DFT results

According to PBE, RuRhAl2 [P4/mmm] (-1% uniaxial strain along [110]) has a density of electronic states g(E) within roughly 0.2 eV on either side of the Fermi level of 0.427 states/eV per atom, a mean magnitude of the group velocity on the Fermi surface of 5.288 10⁵ m/s, a ΔE vs. the undeformed cell of 1.212 meV per atom and a uniaxial stress (+ tensile, − compressive) of -2.955 GPa. At the LDA level, Ga₃Ge [#12] (remark: without LO-TO splitting) shows a highest-frequency Γ mode without LO–TO splitting of 201 cm^-1. According to PET-OMat-S (machine-learned potential), PdMnSbBi [P3m1] has an incompressibility of 68 GPa. According to PET-OMAD-S (machine-learned potential), ZnTiBi2 [P3m1] (+1.2% biaxial strain in the (0001) plane) has a volume of 27.5 Å^3/atom. According to LDA, ScB₃N₄ [#187] (on the lattice of AlB3N4) has a calculated energy gap of 0.00 eV. At the MACE-MPA-0 (machine-learned potential) level, SrSnSe3 [P63/mmc] shows a volume of 29.4 Å^3/atom. At the PBE level, LiLa₂RuO₆ [#14] (+0.75% biaxial strain in the (100) plane) (remark: not the ground state) shows a distance from Ru to its farthest first-shell neighbor of 1.984 Å and an ε⊥ (normal to the (100) plane) of -0.508 %. According to PET-OMAD-S (machine-learned potential), HfIn₃N₄ [#221] (on the lattice of HfTi3N4) has a G_VRH of 141.4 GPa, a modulus of elasticity (Hill average) of 388.0 GPa, a C11 of 913.1 GPa, a C12 of 300.5 GPa and a C44 of 79.31 GPa. At the LDA level, CaMn2SbBi [P3m1] (remark: doubtful) shows a density of electronic states g(E) within roughly 0.2 eV on either side of the Fermi level of 0.507 states/eV per atom. At the GFN1-xTB (tight binding) level, ordered Si₀.₅Ge₀.₅ [#51] (+5.4% shear strain between [010] and [100]) shows a lowest q = 0 optical phonon frequency ν_opt (minus sign if imaginary) of 83.07 cm^-1. According to PBE+D3(BJ), Al₂PN [#160] has a calculated energy gap of 0.00 eV. At the PBEsol level, NbWMo₂ [#225] (remark: without LO-TO splitting) shows a highest-frequency Γ mode without LO–TO splitting of 251 cm^-1. According to SevenNet-0 (machine-learned potential), Zn₂Sn₃O₈ [#186] (-1% biaxial strain in the (0001) plane) has a volume of 12.6 Å^3/atom. According to PBE, Ir₂B₃ [#12] has a calculated energy gap of 0.00 eV. According to LDA, LiI [Fm-3m] has an average ε∞ of 4.491, a static refractive index n(0) averaged over directions of 2.119 and a Δn (ne − no) of 0.000. When it is measured, the electronic permittivity is 3.8 (tabulated) and the refractive index is 1.955 (NaCl type, at 589 nm, 291 K). At the PBE level, chalcopyrite AGS (started as I-42d) shows a lowest q = 0 optical phonon frequency ν_opt (minus sign if imaginary) of 34.96 cm^-1.